Calculated properties

When trigonal AgPtB (P-3m1, trigonal) is calculated with DFT (LDA) (remark: doubtful: the cells may differ in a second way, such as a distortion that only some of them made, so their differences needn't come from the stated change), the density of states within about 0.4 eV of the Fermi level is 0.387 states/eV per atom.
When rhombohedral PdNi5Te6Se2 (R3m, rhombohedral) (+2% (0001) biaxial strain, out-of-plane dimension fixed) is calculated with GAM, the density of states within about 0.4 eV of the Fermi level is 0.667 states/eV per atom.
We ran TM on hexagonal HfZr5N6 (P-62m, hexagonal) (using the HfZr5O6 cell parameters) and found that its density of states within about 0.4 eV of the Fermi level is 0.464 states/eV per atom.
We ran DFT (LDA) on hexagonal MnCrB4 (P6/mmm, hexagonal) and found that its density of states within about 0.4 eV of the Fermi level is 0.616 states/eV per atom, its spin polarisation near the Fermi level is 19.12 % and its largest spin moment on one atom is 1.675 μB.
We ran DFT-PBEsol on orthorhombic U4B3C5 (Pmm2, orthorhombic) and found that its density of states within about 0.4 eV of the Fermi level is 1.082 states/eV per atom.
When monoclinic TiVRh (P2/c, monoclinic) (at 5 GPa) is calculated with TM, the density of states within about 0.4 eV of the Fermi level is 1.003 states/eV per atom.
We ran DFT-PBEsol on CrCoPt6 (P4mm) (+2% biaxial strain in the (001) plane) and found that its density of states within about 0.4 eV of the Fermi level is 1.326 states/eV per atom, its largest spin moment on one atom is 2.649 μB, its energy relative to the unstrained cell is 11.77 meV/atom and its mean in-plane stress, positive in tension is 6.207 GPa.
We ran rev-vdW-DF2 on rhombohedral V3MnSe8 (R-3m, rhombohedral) (remark: not the ground state) and found that its density of states within about 0.4 eV of the Fermi level is 0.700 states/eV per atom, its spin polarisation near the Fermi level is 18.47 % and its largest spin moment on one atom is 2.788 μB.
We ran DFT-r2SCAN on hexagonal Ni2Mo3O8 (P63mc, hexagonal) (remark: doubtful: a label or description may not fit the structure that was computed) and found that its density of states within about 0.4 eV of the Fermi level is 0.261 states/eV per atom, its spin polarisation near the Fermi level is -63.57 % and its largest spin moment on one atom is 1.647 μB. Experimentally, Ni2Mo3O8 (P63mc) has an ordered moment of 1.47 μB (hexagonal, polar honeycomb M2Mo3O8 type, single crystal, for Ni, 2 K, single-crystal neutron diffraction).
We ran DFT-r2SCAN on In9SnBi2 (P4/mmm) (+1% biaxial strain in the (001) plane) and found that its density of states within about 0.4 eV of the Fermi level is 0.494 states/eV per atom.
When monoclinic MnNi10 (C2/m, monoclinic) is calculated with DFT-r2SCAN, the density of states within about 0.4 eV of the Fermi level is 0.970 states/eV per atom, the spin polarisation near the Fermi level is -67.42 % and the largest spin moment on one atom is 3.513 μB.
When tetragonal La4Ni6Au2SiGe7 (I-42m, tetragonal) is calculated with DFT-PBEsol, the density of states within about 0.4 eV of the Fermi level is 0.564 states/eV per atom.
We ran DFT-PBEsol on MgMoF6 (P-31c) and found that its density of states within about 0.4 eV of the Fermi level is 0.511 states/eV per atom, its spin polarisation near the Fermi level is 99.99 %, its shear modulus (Hill average) is 25.89 GPa, its Young's modulus (Hill average) is 59.41 GPa, its elastic constant C11 is 44.87 GPa and its elastic constant C12 is 7.62 GPa.
We ran SCAN+rVV10 on Au3Ga (Pnma) and found that its density of states within about 0.4 eV of the Fermi level is 0.236 states/eV per atom.
When hexagonal HfZr5S6 (P-62m, hexagonal) is calculated with r2SCAN+D3(BJ), the density of states within about 0.4 eV of the Fermi level is 0.367 states/eV per atom.
We ran optB86b-vdW on orthorhombic Zr3Ni4Si3Ge (Imm2, orthorhombic) (under biaxial strain of -1% in the (001) plane) and found that its density of states within about 0.4 eV of the Fermi level is 0.408 states/eV per atom.
When Nb4Mo8IrRh3 (Cm) (-3% biaxial strain in the (001) plane) is calculated with DFT-HSE06, the density of states within about 0.4 eV of the Fermi level is 0.706 states/eV per atom, the energy relative to the unstrained cell is 50.72 meV/atom and the mean in-plane stress, positive in tension is -18.02 GPa.
We ran BEEF-vdW on orthorhombic TiMo2NbTe8 (Pmm2, orthorhombic) and found that its density of states within about 0.4 eV of the Fermi level is 0.669 states/eV per atom.
When trigonal Ca3Sc2ZrO9 (P-3m1, trigonal) is calculated with DFT-PBEsol, the density of states within about 0.4 eV of the Fermi level is 0.731 states/eV per atom.
We ran DFT-PBEsol on V3MnGa2C2 (P-3m1) (P-3m1 order with 17% unlike pairs) and found that its density of states within about 0.4 eV of the Fermi level is 0.652 states/eV per atom, its spin polarisation near the Fermi level is 9.21 %, its largest spin moment on one atom is 1.597 μB and its energy relative to the P3m1 order is 0.509 meV/atom.
When Ga2GeTe (Pmn21) is calculated with WC, the density of states within about 0.4 eV of the Fermi level is 0.050 states/eV per atom.
When LuCu6N8 (Fm-3m) (on the lattice of LuCu6O8) is calculated with SCAN (remark: doubtful: the run may have ended in a false, metastable or unconverged electronic or spin state), the density of states within about 0.4 eV of the Fermi level is 0.601 states/eV per atom and the largest spin moment on one atom is 0.000 μB.
When orthorhombic Nb3HfO8 (Pmmm, orthorhombic) is calculated with rSCAN, the density of states within about 0.4 eV of the Fermi level is 0.423 states/eV per atom.
When hexagonal Ta2WZrSe8 (P-6m2, hexagonal) is calculated with r2SCAN+rVV10, the density of states within about 0.4 eV of the Fermi level is 0.401 states/eV per atom.